## VCr3B3C (Amm2), (010) surface, 5.9 Å film
LDA results
remark: doubtful
work function: 4.57 eV

## VTaC2 (P4/mmm), (110) surface, 4.4 Å film
GGA-PBEsol results
remark: doubtful: it includes the strain energy of another functional's geometry
surface energy: 1.87 J/m2

## SiGe (C2/m), neutral Ge-on-Si antisite (site 1 of 3), 36-atom cell, Si-rich
LDA results
remark: doubtful: it includes the strain energy of another functional's geometry
defect formation energy: -0.08 eV

## CaLi₂SiO₄ (I-42m)
MACE-MPA-0 (machine-learned potential) results
volume: 10.7 Å³/atom
lab value: volume = 10.33 Å³/atom (diffraction)

## NbZr₃N₄ (Cmmm), neutral O interstitial (Oᵢ), 32-atom simulation cell, with respect to the elemental phases
GGA-PBEsol results
defect formation energy: 0.05 eV

## B2 CuPd(110) surface, 14.7 Å thick layer
GGA-PBEsol results
surface energy: 1.76 J/m2

## Ti₄CN₃ (Pmmm), neutral antisite C on the N sublattice (CN) (site 1 of 2), 32-atom simulation cell, with respect to the elemental phases
LDA results
defect formation energy: 2.42 eV

## ReMoS₂Te₂ (Imm2), neutral S monovacancy (VS) (next to 1 Mo and 2 Re), simulation box of 24 atoms
GGA-PBE results
density of states within about 0.4 eV of the Fermi level: 0.469 states/eV per atom

## ordered Sc₀.₇₅Al₀.₂₅N (Cmmm), neutral N monovacancy (VN) (next to 1 Al and 5 Sc), 32-atom simulation cell, with respect to the elemental phases
SevenNet-0 (machine-learned potential) results
defect formation energy: 3.14 eV

## ZnPdP₄ (Pc), Cu substitutional on Pd (CuPd), 1 of 4 replaced
PET-OMAD-S (machine-learned potential) results
substitution energy: 1.08 eV

## Pd₃Mn₃SiGe₂ (P-62m)
r²SCAN results
net moment: 1.22 μB/atom

## BiSbSe3 (R3m)
rev-vdW-DF2 results
remark: without LO-TO splitting
top optical phonon: 187 cm-1

## Zr₅HfCN₅ (Cm)
GGA-PBEsol results
volume: 11.9 Å³/atom

## Co₂C(100) surface (Pnnm), 4.3 Å thick layer
GGA-PBEsol results
surface energy: 2.75 J/m2

## Cr₂Ti₃N₅(100) surface (C2/m), 12.6 Å thick layer
GGA-PBEsol results
calculated band gap: 0.00 eV

## half-Heusler CoTiSb(110) surface, 12.5 Å thick layer
GGA-PBEsol results
remark: doubtful: it includes the strain energy of another functional's geometry
surface energy: 2.14 J/m2

## GeSb2Te4 (R-3m), (10-11) surface, 3.7 Å film
GGA-PBEsol results
surface energy: 0.43 J/m2

## Al₃Cu₂Ni, (10-10)-cut slab, ~7 Å thick ({211} of the parent cubic lattice)
GGA-PBEsol results
density of states within about 0.2 eV of the Fermi level: 0.401 states/eV per atom

## SnSi₉Ge₂ (Fmm2)
r²SCAN results
energy of formation: 0.15 eV/atom

## TiZrS₃Se (P3m1), Bi substitutional on Se (BiSe), 1 of 4 replaced
LDA results
density of states within about 0.4 eV of the Fermi level: 0.435 states/eV per atom

## ZrHfSe₂Te₂ (Pm), neutral interstitial Se (Seᵢ), simulation box of 24 atoms
PBE+D3(BJ) results
density of states within about 0.4 eV of the Fermi level: 0.356 states/eV per atom

## ordered SnS₀.₅Se₁.₅ (Cm)
PET-OMat-S+D3(BJ) (machine-learned potential) results
remark: without LO-TO splitting
top optical phonon: 286 cm-1

## luzonite AlGa3As4 (P-43m)
GGA-PBEsol results
birefringence (extraordinary less ordinary index): 0.000

## In₄PAs₂Sb (P3m1), Ge substitutional on P (GeP), 1 of 4 replaced
GGA-PBE results
remark: doubtful: it includes the strain energy of another functional's geometry
substitution energy: 0.80 eV

## L10 FeNi(110) surface, 8.7 Å thick layer
GGA-PBEsol results
mean distance to the nearest neighbour: 2.439 Å
distance between the film's outermost nuclei: 6.960 Å
shortest distance between two atoms: 2.423 Å

## Al₂In₃As₂Sb₃(100) surface (Imm2), 4.4 Å thick layer
GGA-PBE results
surface energy: 0.37 J/m2

## TiZrMgO₅ (Amm2)
LDA+U results
calculated band gap: 3.33 eV

## AuLi₂Ge (F-43m), Ga substitutional on Au (GaAu), 1 of 8 replaced
r²SCAN results
lattice constant a: 6.169 Å
mean distance from the doped site to its 8 nearest neighbours: 2.694 Å
change in volume per atom: -0.080 %

## PdTeSe(11-20) surface (P3m1), 7.9 Å thick layer
r²SCAN results
density of states within about 0.2 eV of the Fermi level: 0.480 states/eV per atom

## monoclinic HfO₂(001) surface, 10.3 Å thick layer
SevenNet-l3i5 (machine-learned potential) results
surface energy: 1.32 J/m2

## VTiSi₄ (P2₁/m), Cr substitutional on vanadium (Cr(V)), 1 of 4 replaced
GGA-PBE results
density of states within about 0.4 eV of the Fermi level: 0.480 states/eV per atom
spin polarisation near the Fermi level: 10.30 %
net spin moment of the cell: 2.322 μB
largest spin moment on one atom: 1.531 μB

## PtNi2Al3 (Cmmm), (010) surface, 6.2 Å film
GGA-PBEsol results
mean distance to the nearest neighbour: 2.501 Å
distance between the film's outermost nuclei: 4.434 Å
shortest distance between two atoms: 2.441 Å